AuNbTa₂ [P4/mmm] was studied in r2SCAN+SOC, where its density of states within about 0.2 eV of the Fermi level equals 0.872 states/eV per atom and its mean Fermi velocity equals 3.578 10⁵ m/s.
Within TM, ordered PbGe₀.₂₅Sn₀.₇₅ [P4̄3m] is found to have a density of states within about 0.2 eV of the Fermi level of 0.165 states/eV per atom.
Within HSE12s, Ag₂La₂O₅ [C2/m] (under 4 GPa) is found to have a density of states within about 0.2 eV of the Fermi level of 0.191 states/eV per atom.
Within HSEsol, In2Se [C2/m] (on the lattice of In2Te) is found to have a density of states within about 0.2 eV of the Fermi level of 0.148 states/eV per atom.
Within PBEsol, Sn₇C [Pmm2] (ε_[001] = -0.75%, uniaxial) is found to have a density of states within about 0.2 eV of the Fermi level of 0.221 states/eV per atom, an energy relative to the unstrained cell of 0.213 meV/atom and a uniaxial stress, positive in tension of -0.290 GPa.
MgPb₂BaO [P4/mmm] was studied in r²SCAN, where its density of states within about 0.2 eV of the Fermi level equals 0.365 states/eV per atom, its shear modulus (Hill average) equals 22.45 GPa, its Young's modulus (Hill average) equals 57.84 GPa, its elastic constant C11 equals 81.82 GPa, its elastic constant C12 equals 27.57 GPa and its elastic constant C13 equals 17.46 GPa.
TiHf₂Sb [P4/mmm] was studied in HSE12s, where its density of states within about 0.2 eV of the Fermi level equals 0.557 states/eV per atom, its spin polarisation near the Fermi level equals 18.40 % and its largest spin moment on one atom equals 1.540 μB.
Within AM05, TaNbRu6 [P4/mmm] is found to have a density of states within about 0.2 eV of the Fermi level of 1.131 states/eV per atom.
In the lab, PtCr (CuAu (L1_0) type, P4/mmm) shows an ordered moment of 2.24 μB (for Cr, 298 K, neutron diffraction). PtCr [P4/mmm] was studied in PBEsol+SOC (remark: not the ground state), where its density of states within about 0.2 eV of the Fermi level equals 1.063 states/eV per atom, its largest spin moment on one atom equals 0.833 μB and its largest orbital moment on one atom, in size equals 0.013 μB.
ZnTa₅ [P6̄2m] was studied in OFR2, where its density of states within about 0.2 eV of the Fermi level equals 1.331 states/eV per atom.
GaHf₃ [Pm3̄n] was studied in r²SCAN, where its density of states within about 0.2 eV of the Fermi level equals 0.804 states/eV per atom, its shear modulus (Hill average) equals 69.01 GPa, its Young's modulus (Hill average) equals 173.2 GPa, its elastic constant C11 equals 237.5 GPa, its elastic constant C12 equals 58.06 GPa and its elastic constant C44 equals 57.85 GPa.
Ga₃ZnBa [I4mm] was studied in HISS, where its density of states within about 0.2 eV of the Fermi level equals 0.286 states/eV per atom.
PtSr₂P [Amm2] was studied in vdW-DF2, where its density of states within about 0.2 eV of the Fermi level equals 0.872 states/eV per atom and its mean Fermi velocity equals 2.216 10⁵ m/s.
Ag₃Ni [P4/mmm] was studied in WC, where its density of states within about 0.2 eV of the Fermi level equals 0.618 states/eV per atom and its mean Fermi velocity equals 4.587 10⁵ m/s.
Within HSE06, AlB [R3̄m] is found to have a density of states within about 0.2 eV of the Fermi level of 0.173 states/eV per atom and a mean Fermi velocity of 14.48 10⁵ m/s.
Within HSE06, Cu₃Ni [P4/mmm] is found to have a density of states within about 0.2 eV of the Fermi level of 0.318 states/eV per atom and a mean Fermi velocity of 8.689 10⁵ m/s.
Within HSE03, AlZn₃Ni₄ [I4/mmm] (under 2.5 GPa) is found to have a density of states within about 0.2 eV of the Fermi level of 0.296 states/eV per atom.
Ir₅Ta₃ [Amm2] (under 12 GPa) was studied in OFR2, where its density of states within about 0.2 eV of the Fermi level equals 0.538 states/eV per atom.
Within r²SCAN, V2Mo [I4/mmm] is found to have a density of states within about 0.2 eV of the Fermi level of 1.179 states/eV per atom, a mean Fermi velocity of 4.011 10⁵ m/s, a Drude plasma energy (mean over directions) of 6.951 eV, a Drude plasma energy (in the basal plane) of 7.245 eV, a Drude plasma energy (along c) of 6.319 eV and a resistivity times mean free path, ρλ (mean over directions) of 5.151 10⁻¹⁶ Ω m².
In experiments on unstrained Mn3Ge (Pm-3m), the ordered moment is 0.87 μB (powder, for Mn, saturation magnetisation per Mn). L12 Mn₃Ge [Pm3̄m] (+2.4% strain along [001], no Poisson relaxation) was studied in PBEsol, where its density of states within about 0.2 eV of the Fermi level equals 1.167 states/eV per atom, its mean Fermi velocity equals 1.843 10⁵ m/s, its spin polarisation near the Fermi level equals 56.93 %, its largest spin moment on one atom equals 1.746 μB, its energy relative to the unstrained cell equals 5.124 meV/atom and its uniaxial stress, positive in tension equals 5.653 GPa.
Within optB88-vdW, Heusler HfNi2Al [Fm-3m] is found to have a density of states within about 0.2 eV of the Fermi level of 0.717 states/eV per atom and a mean Fermi velocity of 3.867 10⁵ m/s.
ordered IrIn₀.₅Ga₀.₅ [P4/mmm] was studied in PBEsol, where its density of states within about 0.2 eV of the Fermi level equals 0.312 states/eV per atom and its mean Fermi velocity equals 7.899 10⁵ m/s.
Within PBEsol, NbTi3Si2Ge2 [Pmmm] is found to have a density of states within about 0.2 eV of the Fermi level of 0.612 states/eV per atom, a shear modulus (Hill average) of 46.81 GPa, a Young's modulus (Hill average) of 126.5 GPa, a Poisson's ratio (Hill average) of 0.351, a longitudinal speed of sound in a polycrystal of 5.834 km/s and a transverse speed of sound in a polycrystal of 2.797 km/s.
Within rSCAN, CuNiBa₂ [R3m] (with the lattice vectors of Ba₂PtCu) is found to have a density of states within about 0.2 eV of the Fermi level of 0.907 states/eV per atom and a mean Fermi velocity of 3.149 10⁵ m/s.